Calculated properties

SrTiO₃ (strontium titanate) (P6₃/mmc, No. 194) | PET-OMAD-S (machine-learned potential) | V/N 12 Å³ per atom [experiment: SrTiO3 (Pm-3m): volume = 11.91 Å³/atom (diffraction)]
rock-salt BaS (Fm-3m), -1% uniaxial strain along [001] | PBEsol | V/N 32 Å³ per atom [experiment: unstrained BaS (Fm-3m): volume = 32.58 Å³/atom (diffraction)]
MoS₃ (molybdenum trisulfide), ultrathin sheet | PBE | average nearest-neighbor distance 2.194 Å | thickness between the outermost atoms 7.018 Å | unit-cell edge length a 4.434 Å | d_avg (S site to first-shell neighbours) 2.272 Å
ordered Sn₀.₂₅Si₀.₇₅ (P2₁/m, No. 11), lattice fixed to that of GeSi₃ | PBEsol (remark: without LO-TO splitting) | top zone-centre optical mode 547 cm⁻¹
ordered ZnS₀.₅Se₀.₅ (P4̄m2, No. 115) | PBEsol | calculated direct gap Eg,dir 1.554 eV
BaCo2CN (Fmmm), +1.5% biaxial strain in the (001) plane | PBEsol | maximum distance from Ba to its first-shell neighbors 3.289 Å | strain perpendicular to the (001) plane -1.077 %
Pb₃Ge₈C (Pm, No. 6), lattice fixed to that of Sn₃Ge₈C | PBE+D3 | DOS within ~0.4 eV of EF 0.220 states/eV per atom
W₂VGeSi₅ (I4mm, No. 107) | PET-OMat-S (machine-learned potential) | frequency of the lowest Γ-point optical mode (negative values denote imaginary frequencies) 104.2 cm⁻¹
ScLaF₆ (P3̄m1, No. 164) | PBEsol (remark: doubtful) | electron band mass 7.64 mₑ
TiVCo2Si2 (Pmc21), -1.2% uniaxial strain along [001] | PET-OMat-S (machine-learned potential) | V/N 12 Å³ per atom
BiCrO₃ (bismuth chromite) (P4mm, No. 99), pressurized to 6 GPa | PBE (remark: doubtful) | DOS within ~0.2 eV of EF 0.069 states/eV per atom | spin polarisation near the Fermi level 80.67 %
W2S3Se (Cm), -1% biaxial strain in the (100) plane | PBE0 | calculated bandgap energy 2.1 eV
Ni₂CaNaF₇ (Imma, No. 74) | PBE+U | unit-cell edge length a 7.244 Å | lattice constant b 7.454 Å | c 10.37 Å
WSnLi₂O₆ (R3, No. 146) | vdW-DF-cx | formation energy -2.2 eV atom⁻¹
GeSi₂O₆ (C222, No. 21), +3% [001] uniaxial strain | LDA | unit-cell edge length a 5.054 Å | lattice constant b 8.846 Å | c 5.816 Å | mass density 2.871 g/cm3 | average nearest-neighbor distance 1.624 Å | min. O–1NN distance 1.608 Å
Ti₃SrBa₂O₉ (P3m1, No. 156), +2% [11̄00] uniaxial strain | PBE | V/N 13 Å³ per atom
AuCu3-type In₃Y | PBE | Poisson's ratio (Hill) 0.298 | aggregate compressional wave velocity VP 3.500 km s⁻¹ | polycrystalline transverse sound velocity 1.878 km s⁻¹ | Debye temperature ΘD from the average sound velocity 213.0 K
Al₂Ni₉Ta (P4/mmm, No. 123) | PBE | V/N 12 Å³ per atom
Mo₂Fe (P3̄m1, No. 164), 42% unlike-species pairs, P3̄m1 ordering | PBEsol | mass density 9.802 g/cm3 | average nearest-neighbor distance 2.596 Å | unit-cell edge length a 4.278 Å | c 5.297 Å
InAu₂ (P6₃/mmc, No. 194) | PBE | unit-cell edge length a 4.833 Å | c 5.844 Å | mass density 14.29 g/cm3 | average nearest-neighbor distance 2.834 Å
Al₈MoTi₃ (Amm2, No. 38) | PBEsol | V/N 15 Å³ per atom
Ti₂HfBa₃O₉ (P3̄m1, No. 164) | r2SCAN (remark: doubtful) | hole conductivity effective mass (directional harmonic mean) 1.222 mₑ
MgPb₂SeTe₂ (P3̄m1, No. 164) | LDA | hole conductivity effective mass (directional harmonic mean) 0.173 mₑ
AlSb (aluminum antimonide) (F4̄3m, No. 216) | PBE (remark: without LO-TO splitting) | top zone-centre optical mode 305 cm⁻¹ [experiment: highest zone-centre phonon = 319 cm⁻¹ (infrared reststrahlen reflectivity)]
H₂SeO₄ (P2₁2₁2₁, No. 19) | r²SCAN+rVV10 (remark: doubtful) | hole conductivity effective mass (directional harmonic mean) 4.440 mₑ
PbBiCa₆N₂ (Fm3̄m, No. 225) | r2SCAN | frequency of the lowest Γ-point optical mode (negative values denote imaginary frequencies) 72.66 cm⁻¹
SnPbO₂ (P4mm, No. 99), -2% [001] uniaxial strain | GLLB-SC | electron band mass 0.28 mₑ
CdAlS2F (P4/mmm), on the lattice of PbAlS2F | r2SCAN | DOS within ~0.2 eV of EF 0.119 states/eV per atom
B₆P (boron subphosphide) (R3̄m, No. 166), pressurized to 6 GPa | AM05 | V/N 8 Å³ per atom
V₃TiO₈ (Cmmm, No. 65) | SevenNet-l3i5 (machine-learned potential) | V/N 10 Å³ per atom
Sr4RhSbO8 (C2/m) | PBE | V/N 15 Å³ per atom
InBP2 (R3m) | r2SCAN | mass density 4.263 g/cm3 | average nearest-neighbor distance 2.128 Å | unit-cell edge length a 3.670 Å | c 18.79 Å | d_avg (P site to first-shell neighbours) 2.137 Å